- cubic strontium ferrate(IV) (space group Pm$\bar{3}$m, cubic), same cell size and shape as BaFeO$_{3}$: PBEsol density of states N(E) averaged over approximately E$_{F}$ ± 0.2 eV 0.233 states/eV per atom, spin polarization near E$_{F}$ -23.26 %, highest spin magnetic moment among all atomic sites 2.865 μB [observed: SrFeO3 (Pm-3m): ordered moment 2.96 μB (for Fe, at 2 K, by neutron diffraction, on a single crystal)]
- MnRuPtPd (space group Pmmm, orthorhombic): PBE (remark: not the ground state) density of states N(E) averaged over approximately E$_{F}$ ± 0.2 eV 1.113 states/eV per atom, ⟨v$_{F}$⟩ 3.307 10⁵ m/s, spin polarization near E$_{F}$ 31.39 %, highest spin magnetic moment among all atomic sites 3.226 μB
- CoAuNi$_{2}$Si$_{4}$ (space group Pm, monoclinic): WC density of states N(E) averaged over approximately E$_{F}$ ± 0.2 eV 0.293 states/eV per atom
- MoReS$_{4}$, freestanding sheet, in-plane strain: +1.6%, biaxial: PW91+SOC density of states N(E) averaged over approximately E$_{F}$ ± 0.2 eV 0.591 states/eV per atom
- Fe7Co (space group Cmmm): PBEsol density of states N(E) averaged over approximately E$_{F}$ ± 0.2 eV 0.869 states/eV per atom, spin polarization near E$_{F}$ 29.98 %, highest spin magnetic moment among all atomic sites 2.361 μB
- CuInF$_{2}$Cl$_{2}$ (space group P4mm, tetragonal): PBE+D3(BJ) density of states N(E) averaged over approximately E$_{F}$ ± 0.2 eV 0.231 states/eV per atom
- Au$_{4}$BN$_{2}$Cl (space group P4/mmm, tetragonal): SCAN density of states N(E) averaged over approximately E$_{F}$ ± 0.2 eV 0.174 states/eV per atom
- La2FeAlO6 (space group P4/mmm): TPSS density of states N(E) averaged over approximately E$_{F}$ ± 0.2 eV 0.253 states/eV per atom, spin polarization near E$_{F}$ -57.83 %
- cobalt (Co) (space group Fm$\bar{3}$m, cubic): PBEsol density of states N(E) averaged over approximately E$_{F}$ ± 0.2 eV 1.185 states/eV per atom, ⟨v$_{F}$⟩ 3.693 10⁵ m/s, spin polarization near E$_{F}$ -73.37 %, highest spin magnetic moment among all atomic sites 1.688 μB [observed: Co (cubic close-packed (fcc), nanocrystalline, Fm-3m): ordered moment 1.8 μB (film, 21.6 nm, for Co, 300 K, SQUID magnetometry)]
- CSi2 (space group P-3m1), -0.75% uniaxial strain along [11-20]: PBE density of states N(E) averaged over approximately E$_{F}$ ± 0.2 eV 0.223 states/eV per atom
- B1 chromium nitride: revPBE (remark: not the ground state) density of states N(E) averaged over approximately E$_{F}$ ± 0.2 eV 1.154 states/eV per atom, ⟨v$_{F}$⟩ 2.235 10⁵ m/s, spin polarization near E$_{F}$ 71.05 %, highest spin magnetic moment among all atomic sites 2.200 μB [observed: ordered moment 2.4 μB (for Cr, in the orthorhombic phase below the Néel point, by neutron diffraction)]
- InSbO2Te2 (space group Cmmm): PBEsol+D3(BJ) density of states N(E) averaged over approximately E$_{F}$ ± 0.2 eV 0.306 states/eV per atom
- tetragonal BaNi2As2 (space group I4/mmm), at 1.5 GPa: RPBE density of states N(E) averaged over approximately E$_{F}$ ± 0.2 eV 0.771 states/eV per atom
- Ta2NbWC4 (space group P-6m2), -2% biaxial strain in the (0001) plane: SCAN density of states N(E) averaged over approximately E$_{F}$ ± 0.2 eV 0.600 states/eV per atom
- Pb$_{2}$SrIrO$_{6}$ (space group Fm$\bar{3}$m, cubic), at 9 GPa: LDA density of states N(E) averaged over approximately E$_{F}$ ± 0.2 eV 0.511 states/eV per atom
- Pb$_{2}$TiRuO$_{6}$ (space group P4/mmm, tetragonal): PBEsol density of states N(E) averaged over approximately E$_{F}$ ± 0.2 eV 0.366 states/eV per atom, G$_{VRH}$ 79.87 GPa, E$_{VRH}$ 211.2 GPa, elastic stiffness constant C$_{11}$ 304.4 GPa, elastic stiffness constant C$_{12}$ 175.0 GPa, elastic stiffness constant C$_{13}$ 125.6 GPa
- MnPtTe$_{2}$ (space group Pmma, orthorhombic), uniaxial strain ε = +2% along [100]: vdW-DF-cx density of states N(E) averaged over approximately E$_{F}$ ± 0.2 eV 0.656 states/eV per atom, spin polarization near E$_{F}$ -18.24 %, highest spin magnetic moment among all atomic sites 3.259 μB
- NaAu$_{5}$ (space group P6/mmm, hexagonal): PBE density of states N(E) averaged over approximately E$_{F}$ ± 0.2 eV 0.209 states/eV per atom
- Te (space group Pm-3m): PBEsol density of states N(E) averaged over approximately E$_{F}$ ± 0.2 eV 0.563 states/eV per atom, ⟨v$_{F}$⟩ 15.68 10⁵ m/s
- NbWMoS$_{6}$ (space group Cm, monoclinic), +1% biaxial strain parallel to (100): optB88-vdW density of states N(E) averaged over approximately E$_{F}$ ± 0.2 eV 0.339 states/eV per atom, E(ε) − E(0) 1.356 meV/atom, mean biaxial stress (tension positive) 1.149 GPa
- MnNi$_{3}$B$_{2}$C$_{2}$ (space group P$\bar{6}$m2, hexagonal): PBE density of states N(E) averaged over approximately E$_{F}$ ± 0.2 eV 0.562 states/eV per atom, spin polarization near E$_{F}$ 17.87 %
- Mg$_{3}$Ni$_{3}$As$_{4}$ (space group P$\bar{4}$3m, cubic): MS2 (remark: doubtful) density of states N(E) averaged over approximately E$_{F}$ ± 0.2 eV 0.509 states/eV per atom
- HfZr$_{3}$C$_{3}$N (space group R3m, rhombohedral), +0.8% biaxial strain parallel to (0001): MS2 density of states N(E) averaged over approximately E$_{F}$ ± 0.2 eV 0.155 states/eV per atom
- Ge$_{9}$C (space group Cm, monoclinic): GFN1-xTB (tight binding) density of states N(E) averaged over approximately E$_{F}$ ± 0.2 eV 0.051 states/eV per atom
- La$_{2}$AlRuO$_{6}$ (space group R$\bar{3}$, rhombohedral): PBE (remark: doubtful: the average over energy may be far from the value at the Fermi level itself, and can even change the other way) density of states N(E) averaged over approximately E$_{F}$ ± 0.2 eV 0.472 states/eV per atom
- HfRhGe (space group P$\bar{6}$2m, hexagonal), at 8 GPa: r2SCAN density of states N(E) averaged over approximately E$_{F}$ ± 0.2 eV 0.561 states/eV per atom
- GeSiCSn (space group Pmm2): PBEsol density of states N(E) averaged over approximately E$_{F}$ ± 0.2 eV 0.289 states/eV per atom, ⟨v$_{F}$⟩ 8.111 10⁵ m/s
- AlBNSb (space group R3m, rhombohedral): vdW-DF-C09 density of states N(E) averaged over approximately E$_{F}$ ± 0.2 eV 0.136 states/eV per atom
- TaWS$_{4}$ (space group P$\bar{6}$m2, hexagonal), -1% biaxial strain parallel to (0001): PBE+D3(BJ) density of states N(E) averaged over approximately E$_{F}$ ± 0.2 eV 0.382 states/eV per atom
- TiMoC (space group I$\bar{4}$m2, tetragonal), +1% biaxial strain parallel to (001): PBE density of states N(E) averaged over approximately E$_{F}$ ± 0.2 eV 0.572 states/eV per atom, E(ε) − E(0) 3.099 meV/atom, mean biaxial stress (tension positive) 3.990 GPa
- Y3Sc3FeSb2 (space group Amm2), -1% uniaxial strain along [010]: vdW-DF-C09 density of states N(E) averaged over approximately E$_{F}$ ± 0.2 eV 0.987 states/eV per atom, E(ε) − E(0) 0.605 meV/atom, stress along the uniaxial loading direction (positive for tension) -0.837 GPa
- TiIrRu$_{2}$Si$_{4}$ (space group Pm, monoclinic): PW91 density of states N(E) averaged over approximately E$_{F}$ ± 0.2 eV 0.440 states/eV per atom